Task: estimate the DFT-PBEsol result for intermetallic Mg₃Y₄Bi (R3̄m, #166).
Answer: volume 27 A^3/atom

Task: estimate the SevenNet-0 (machine-learned potential) result for Li₄Ba₄Bi₃Sb (lithium barium bismuth antimonide) (I4mm, #107).
Answer: volume 32 A^3/atom

Q: What does optPBE-vdW give for B₃InSb₃As (Pmm2, #25)?
A: The volume is 21 A^3/atom.

Q: What does DFT (r2SCAN) give for Mn2Fe3Co2 (C2/m)?
A: The volume is 12 A^3/atom.

Q: What does MACE-MPA-0 (machine-learned potential) give for MgAlInSnO₆ (R3, #146)?
A: The volume is 11 A^3/atom.

Task: estimate the DFT (r2SCAN) result for intermetallic CoPt₇ (Fm3̄m, #225).
Answer: volume 15 A^3/atom

Measurements on Lu2Ge2O7 (P41212) find a volume of 12.43 Å³/atom (diffraction).
Q: What does MACE-MPA-0 (machine-learned potential) give for cubic lutetium pyrogermanate?
A: The volume is 11 A^3/atom.

Q: What does DFT-PBEsol give for intermetallic Ag₂Cu₄Al (R3m, #160)?
A: The volume is 14 A^3/atom.

Task: estimate the DFT-PBEsol result for Zn₂InSb₂ (zinc indium antimonide) (P3̄m1, #164).
Answer: volume 24 A^3/atom

Task: estimate the DFT-PBEsol result for intermetallic Nb₆AlGa (Pm3̄, #200).
Answer: volume 17 A^3/atom

Task: estimate the DFT (r2SCAN) result for TaW3Mo4 (Immm).
Answer: volume 16 A^3/atom

In the lab, PuSb (Fm-3m) shows a volume of 30.39 Å³/atom (diffraction).
Q: What does BEEF-vdW give for PuSb (Fm-3m)?
A: The volume is 32 A^3/atom.

Task: estimate the DFT-PBEsol result for ScIn₃Ga₄O₁₂ (scandium indium gallium oxide) (C2/m, #12).
Answer: volume 11 A^3/atom

Task: estimate the DFT (r2SCAN) result for SrHOI (Pnma, #62).
Answer: volume 22 A^3/atom

Task: estimate the DFT (r2SCAN) result for La₂MnGaO₆ (lanthanum manganese gallium oxide) (R3̄, #148).
Answer: volume 12 A^3/atom

Q: What does DFT-PBEsol give for Ac₄Cu₄O₄Se₃S (I4mm, #107)?
A: The volume is 18 A^3/atom.

Q: What does hybrid DFT (HSE06) give for BeHgZnTe3 (Imm2)?
A: The volume is 29 A^3/atom.

Q: What does SevenNet-l3i5 (machine-learned potential) give for Ti₆Al₂O (titanium aluminum oxide) (P3̄m1, #164)?
A: The volume is 15 A^3/atom.

Q: What does DFT-PBEsol give for intermetallic TaW₅Mo₆ (Immm, #71)?
A: The volume is 16 A^3/atom.

Q: What does DFT (r2SCAN) give for Nb7Ir6 (R-3m)?
A: The volume is 16 A^3/atom.

Q: What does hybrid DFT (HSE06) give for AgBiSF₂ (Cmcm, #63)?
A: The volume is 20 A^3/atom.

Q: What does DFT-PBEsol give for MgCdZnS₃ (magnesium cadmium zinc sulfide) (P6₃mc, #186)?
A: The volume is 22 A^3/atom.

Task: estimate the PET-OMAD-S (machine-learned potential) result for Cs4AgAuBi2 (C2/m).
Answer: volume 42 A^3/atom

Task: estimate the DFT-PBEsol result for intermetallic Sc₄Pt₃Sn (Pmm2, #25).
Answer: volume 19 A^3/atom